Simulation summary

compound; space group; system; method; remark; electron affinity [eV]; experiment
Sc6TeO12(11-20); R-3, No. 148; 9.2-Å-thick slab; r2SCAN+D3(BJ)-ATM; -; 1.66; -
Si2CGe(100); C2, No. 5; 12.0-Å-thick slab; DFT (LDA); -; 4.82; -
CaTl2Br4(100); C2/m, No. 12; 12.2-Å-thick slab; r2SCAN+SOC; -; 2.88; -
Na2SrCoO4(100); I-4, No. 82; 8.5-Å-thick slab; hybrid DFT (HSE06); -; 4.15; -
Li2NbO3(010); C2/m, No. 12; 8.8-Å-thick slab; BEEF-vdW; -; 3.21; -
zirconium diselenide (ZrSe2); R-3m, No. 166; two-dimensional structure, thickness of 4 layers; r2SCAN+D3(BJ); -; 5.31; ZrSe2 (P-3m1): electron affinity = 5.02 eV ((001) face, photoemission threshold minus known band gap)
Na3Ca2BiO6; Fddd; (001) surface, 10.0 Å film; DFT (r2SCAN); -; 2.25; -
HfZrSSe3; Cm, No. 8; two-dimensional structure, layer number N = 1; HISS; -; 4.98; -
WMo2Se3Te3; -; neutral Te-on-Se antisite (next to 3 Mo) in a sheet, 27-atom cell; vdW-DF-C09; doubtful; 3.68; -
strontium disulfide (SrS2); C2/c, No. 15; (010) facet, 11.2-Å-thick slab; r2SCAN+rVV10; -; 2.89; -
MgSn3O4; -; sheet; LAK; doubtful; 2.21; -
SrAl2Te4(100); P4/nbm, No. 125; 12.3-Å-thick slab; DFT (PBEsol); -; 3.74; -
MnC2O6; R-3, No. 148; two-dimensional structure, thickness of 2 layers; rVV10; -; 6.24; -
ScGeSe(100); P4/nmm, No. 129; 7.3-Å-thick slab; hybrid DFT (HSE06); -; 4.75; -
Cd3Hg2Te5(100); Imm2, No. 44; 6.9-Å-thick slab; hybrid DFT (HSE06); -; 3.70; -
Al4N2PAs(11-20); P3m1, No. 156; 5.3-Å-thick slab; DFT (r2SCAN); -; 3.61; -
Y2LuScO6(010); P2_1/c, No. 14; 8.2-Å-thick slab; HISS; -; 1.71; -
PbSnSe2; -; two-dimensional structure; vdW-DF3-opt2; doubtful; 5.18; -
Ba2MgSO6(110); Fm-3m, No. 225; 11.0-Å-thick slab; HSE06@PBE; -; 3.22; -
MgCd2Cl6; C2/m; sheet, 3 layers; r2SCAN+D3(BJ); -; 3.66; -
BaAgBiSe3(010); P2_1/m, No. 11; 8.5-Å-thick slab; hybrid DFT (HSE06); -; 3.19; -
Ag2CdSiS3Te(010); Cm, No. 8; 15.7-Å-thick slab; optB88-vdW; -; 4.34; -
MgHg4Se5(100); I-4m2, No. 119; 6.5-Å-thick slab; BEEF-vdW; -; 4.82; -
CsInBr2(001); C2/c, No. 15; 10.0-Å-thick slab; DFT (r2SCAN); -; 1.93; -
LiFeO3(100); Pnna, No. 52; 4.8-Å-thick slab; hybrid DFT (HSE06); not the ground state; 6.26; -
bismuth(III) sulfide (Bi2S3); R-3c, No. 167; (0001) facet, 9.3-Å-thick slab; r2SCAN+D4; -; 3.49; -
Ga4AlP4As(100); I-4m2, No. 119; 7.8-Å-thick slab; DFT (PBEsol); -; 4.25; -
MgZn3O4(100); I4/mmm, No. 139; 6.4-Å-thick slab; PBEsol+D3(BJ); -; 3.41; -
CaZn2Bi2(10-11); P-3m1, No. 164; 10.4-Å-thick slab; PBEsol+D3(BJ); -; 3.76; -
SnPt2S2Se4; C2/m; sheet, 1 layer; TM; -; 4.42; -
PtS2; P63mc; sheet, 4 layers; MS2; doubtful; 4.91; -
Pb4SnSSe4(110); I4/m, No. 87; 13.5-Å-thick slab; MS-B86bl; -; 3.32; -